Computed values

Within r2SCAN, orthorhombic K₂PdS₂ (Pbam) is found to have a hole eff. mass (directional harmonic avg.) of 1.341 m₀.
Within MACE-MPA-0 (machine-learned potential), orthorhombic CdAc₂O₄ (Fmmm) is found to have an atomic volume of 17.1 Å3/atom.
Neutral Ga_Ir (5-fold site) in tetragonal Y₂Ir₃GaSi₄ (P4̄m2) (30-atom host supercell) was studied in PBEsol (remark: doubtful: the average over energy may be far from the value at the Fermi level itself, and can even change the other way), where its D(E) averaged from about 0.4 eV below to about 0.4 eV above E_F equals 0.406 states/eV per atom.
The (001) surface of LiLaSn2 (Cmcm) (11.3 Å film) was studied in HSE06, where its E_vac − E_F equals 3.78 eV.
Neutral Krᵢ in monoclinic Bi₂InSe₄I (C2/m) (24-atom cell, μ_i = μ_i(pure element)) was studied in SCAN+rVV10 (remark: doubtful: it includes the strain energy of another functional's geometry), where its ΔE_f equals 1.77 eV.
Within HSE06, Pb substituting for Al in RuAl2 (Fddd) (1 in 32) is found to have a theoretical largest energy gap near the Fermi level of 0.538 eV and a theoretical ε(lowest unoccupied) − ε(highest occupied) of 0.000 eV. Experiment gives undoped RuAl2 (Fddd) a band gap of 0.3 eV (polycrystal, 95% dense, Arrhenius fit of resistivity above 500 K).
Within BEEF-vdW, a neutral Au vacancy in Mg3Au2Zn (P4/mmm) (24-atom cell, from the pure elements) is found to have a ΔE_f of 1.35 eV.
the (110) tetragonal TaN surface (I4₁md) (d_slab = 17.4 Å) was studied in HSE06, where its theoretical smallest valence-to-conduction band gap at the same k-point equals 1.019 eV.
the (111) cubic ordered Ba₀.₅Sr₀.₅ surface (Fd3̄m) (d_slab = 11.0 Å) was studied in HSE06 (remark: doubtful: it includes the strain energy of another functional's geometry), where its γ_surf equals 0.41 J/m².
Within r2SCAN+D3(BJ)-ATM, neutral Vac_N (next to 4 In) in orthorhombic ordered In₀.₈Ga₀.₂N (Imm2) (30-atom cell, μ_i = μ_i(pure element)) is found to have a ΔE_f of 1.83 eV.
Within PBEsol+SOC, the (0001) hexagonal HoH₃O₃ surface (P6₃/m) (d_slab = 3.5 Å) is found to have an electron affinity (EA) of 3.38 eV.
Within HSE06, Y8P3Se4S (R-3m) is found to have a D(E) averaged from about 0.4 eV below to about 0.4 eV above E_F of 0.292 states/eV per atom.
Within r2SCAN, neutral Vac_Sn in tetragonal Pd₃Sn (I4/mmm) (32-atom host supercell) is found to have a D(E) averaged from about 0.4 eV below to about 0.4 eV above E_F of 0.441 states/eV per atom.
A two-dimensional structure of monoclinic Sb₂SeTe₂ (C2/m) (layer number N = 1) was studied in HSE06, where its ionization energy equals 5.42 eV.
Cd_Bi in triclinic Zn₂BiVO₆ (P1̄) (1 out of 4) was studied in HSE06, where its theoretical largest energy gap near the Fermi level equals 2.207 eV, its theoretical ε(lowest unoccupied) − ε(highest occupied) equals 1.907 eV, its total spin magnetic moment of the cell equals 1 μB and its maximum local spin moment equals 0.844 μB. Experimentally, undoped Zn2BiVO6 (P-1) has a band gap of 2.4 eV (powder, diffuse reflectance).
Within r2SCAN, a potassium-on-titanium substitution (15-fold site) in Sn3Ti5 (P63/mcm, hexagonal) (substituted fraction x = 1/20) is found to have a unit-cell parameter a of 8.073 Å, a lattice constant c of 5.502 Å, an average nearest-neighbor distance at the 15-coordinate dopant site of 3.361 Å and a volume change per atom of 2.960 %.
monoclinic La₆SbTe₃S₂ (C2/m) was studied in r2SCAN+SOC (remark: doubtful: it includes the strain energy of another functional's geometry), where its enthalpy of formation equals -1.98 eV atom⁻¹.
Zr_Hf (site 1 of 2) in monoclinic ordered HfGe₀.₅Si₀.₅O₄ (C2) (1 out of 4) was studied in r2SCAN, where its unit-cell parameter a equals 6.770 Å, its cell parameter along the b axis equals 10.48 Å, its lattice constant c equals 4.787 Å, its average nearest-neighbor distance at the 8-coordinate dopant site equals 2.210 Å and its volume change per atom equals 0.587 %.
triclinic Au₂C₃S₃ (P1̄) was studied in r2SCAN (remark: doubtful: it includes the strain energy of another functional's geometry), where its enthalpy of formation equals 0.07 eV atom⁻¹.
Within r2SCAN, neutral Vac_Na in monoclinic NaY₂AgSe₄ (P2/m) (32-atom cell, μ_i = μ_i(pure element)) is found to have a ΔE_f of 3.22 eV.
the (101̄0) hexagonal Ba₂LaAg₆ surface (P6/mmm) (d_slab = 21.6 Å) was studied in HSE06 (remark: doubtful: it includes the strain energy of another functional's geometry), where its γ_surf equals 0.60 J/m².
the (101̄0) hexagonal ThIrAl surface (P6̄2m) (d_slab = 18.5 Å) was studied in HSE06 (remark: doubtful: it includes the strain energy of another functional's geometry), where its γ_surf equals 1.64 J/m².
Within r2SCAN+rVV10, the (11-20) surface of Mg2RhSi (P63/mmc) (10.4 Å film) is found to have a D(E) averaged from about 0.2 eV below to about 0.2 eV above E_F of 0.374 states/eV per atom.
Within HSE06, neutral Vac_Ga in tetragonal Ga₂BAs₃ (I4̄m2) (54-atom host supercell) is found to have a theoretical largest energy gap near the Fermi level of 0.837 eV.
Within mTASK, rhombohedral ordered AlP₀.₆As₀.₂Sb₀.₂ (R3m) is found to have an electron band mass of 0.33 m₀.
the (101) tetragonal RhNi₂Zn₃ surface (P4/mmm) (d_slab = 5.5 Å) was studied in HSE06, where its E_vac − E_F equals 4.37 eV.
Within MACE-MPA-0 (machine-learned potential), rhombohedral CuGaSi₂O₆ (R3) is found to have an incompressibility of 184 GPa.
Within r2SCAN+D3(BJ), As2SO (P-1) is found to have an incompressibility of 21 GPa.
SrNiO3 (P63mc) was studied in PBEsol (remark: without LO-TO splitting), where its highest Γ-point phonon frequency equals 668 cm⁻¹.
Within SevenNet-l3i5+D3(BJ) (machine-learned potential), trigonal CuRhF₆ (P3̄1c) is found to have a G_VRH of 22.98 GPa, a polycrystalline Young's modulus (Hill) of 57.29 GPa, a second-order elastic constant C11 of 58.83 GPa, a second-order elastic constant C12 of 17.59 GPa, a second-order elastic constant C13 of 27.88 GPa and a second-order elastic constant C33 of 84.55 GPa.
Within r2SCAN+SOC, tetragonal Ti₅Se₄ (I4/m) (remark: doubtful: it includes the strain energy of another functional's geometry) is found to have an enthalpy of formation of -1.19 eV atom⁻¹.
Within PET-OMat-S (machine-learned potential), P_N (site 1 of 4) in monoclinic Y₃Sc₅N₈ (C2/m) (1 out of 16) is found to have a ΔE_sub of 2.65 eV.